Computed values

GGA-PBEsol run on orthorhombic barium disilicide finished: volume = 28.0 Å³/atom; vs experiment: volume 29.03 Å³/atom (diffraction)
HSE run on Ru4Co2PdNi in Amm2, #38 (remark: doubtful: it includes the strain energy of another functional's geometry) finished: ΔE_f = 0.17 eV/atom
HSE run on MnZn4Cd2 in I4/mmm, #139 (remark: not the ground state) finished: lowest zone-center optical phonon frequency (negative if imaginary) = 37.31 cm^-1
GGA-PBEsol run on wurtzite InP in P63mc, +1.5% shear strain between [0001] and [1-100] finished: electron band mass = 0.05 m_0; vs experiment: InP (P63mc): electron mass 0.078 m_e (nanostructure, along c, magneto-photoluminescence up to 29 T)
rVV10 run on C14H12Br4 in P-1, #2, at 1.5 GPa finished: calculated minimum vertical band gap = 2.268 eV
r²SCAN run on LaCrRh6 in P4/mmm, #123 finished: ρ = 10.97 g/cm^3, mean nearest-neighbour distance = 2.644 Å, length of lattice vector a = 3.915 Å, c lattice constant = 7.983 Å, average distance from the La site to its 12 nearest neighbors = 2.924 Å
GGA-PBEsol run on Rb4WO5 in I4, #79 finished: electron band mass = 0.56 m_0
HSE run on zinc blende magnesium telluride finished: calculated energy gap = 3.27 eV; vs experiment: band gap 3.5 eV (quoted in the Experimental column of Table 1)
BLYP run on Mg5ZnSe3Te3 in P3m1, -1.5% biaxial strain in the (11-20) plane finished: hole eff. mass (directional harmonic avg.) = 0.377 m_0, total energy per atom referenced to zero strain = 2.754 meV atom⁻¹, half-trace of the in-plane stress tensor (compression negative) = -0.934 GPa
GGA-PBEsol run on ilmenite-type magnesium metagermanate in R-3, #148, -1% uniaxial strain along [0001] finished: volume = 9.7 Å³/atom; vs experiment: unstrained MgGeO3 (R-3): volume 9.67 Å³/atom (diffraction)
GFN1-xTB (tight binding) run on TaW3S5Se3 in Cm, #8, -1% biaxial strain in the (100) plane finished: electronic DOS in a window of about ±0.4 eV centered on the Fermi energy = 0.415 states/eV per atom
r²SCAN run on Co2RuNiCu3 in Fmm2, I4mm order with 40% unlike pairs finished: electronic DOS in a window of about ±0.4 eV centered on the Fermi energy = 0.842 states/eV per atom, spin polarisation near the Fermi level = -37.79 %, maximum site-projected spin moment = 2.024 Bohr magnetons
RPA@r2SCAN run on RhPt5Al4 in P4/mmm, #123 finished: ΔE_f = -0.78 eV/atom
r²SCAN run on Zr2Si3Ge in Amm2, #38 finished: volume = 17.1 Å³/atom
MACE-MPA-0 (machine-learned potential) run on Ba2SrAl2SnS9 in P-3m1, #164 finished: ΔE_f = -1.09 eV/atom
r²SCAN run on Hf2ZnO in Cmcm, #63 finished: electronic DOS in a window of about ±0.2 eV centered on the Fermi energy = 0.461 states/eV per atom
rVV10 run on C6H5N3OS in P21, #4, at 6 GPa finished: length of lattice vector a = 7.482 Å, b-axis length = 3.336 Å, c lattice constant = 10.99 Å, ρ = 2.042 g/cm^3, mean nearest-neighbour distance = 1.226 Å
PBEsol+SOC run on chromium diboride in Cmmm, #65, spins up-up-down-down finished: total magnetic moment per atom = 0.00 Bohr magnetons per atom
GGA-PBEsol run on B20 manganese monogermanide, spins parallel finished: electronic DOS in a window of about ±0.2 eV centered on the Fermi energy = 0.652 states/eV per atom, spin polarisation near the Fermi level = 11.01 %, maximum site-projected spin moment = 2.001 Bohr magnetons; vs experiment: MnGe (B20, P213): ordered moment 1.81 μB (for Mn, neutron powder diffraction)
r²SCAN run on V2CrSi6 in C222, #21 finished: electronic DOS in a window of about ±0.2 eV centered on the Fermi energy = 0.543 states/eV per atom
HSE run on Re4Fe2PtPd3 in P4mm, #99, on the lattice of Re4Fe2PtNi3 finished: total magnetic moment per atom = 0.45 Bohr magnetons per atom
rVV10 run on C26H17F2NO4 in P-1, #2 finished: ΔE_f = -0.29 eV/atom
HSE run on Si3GeC2 in Cmc21, #36 finished: distance from carbon to the furthest atom in its first coordination sphere = 1.943 Å
GW (G₀W₀@r2SCAN) run on YAuOTe in Cmme, #67, on the lattice of YAuOSe finished: calculated minimum vertical band gap = 0.506 eV